First-principles data

Formula & Space group & System & lab value & Method & Result \\
\hline
rhombohedral BaBiO3 & - & - & a = 6.179, c = 15.039 Å (diffraction); BaBiO3 (orthorhombic): density = 7.88 g/cm³ & r2SCAN meta-GGA & lattice constant a 6.196 Å; lattice constant c 14.96 Å; density 7.900 g/cm³; mean distance to the nearest neighbour 2.264 Å; shortest distance between two atoms 2.126 Å \\
La8PtPd5 & #82 & Ni on the Pd site (Ni_Pd) (site 1 of 2), 1/10 substitution & - & r2SCAN meta-GGA & lattice constant a 9.126 Å; lattice constant c 9.232 Å; mean distance from the doped site to its 4 nearest neighbours 2.818 Å; change in volume per atom -0.810 % \\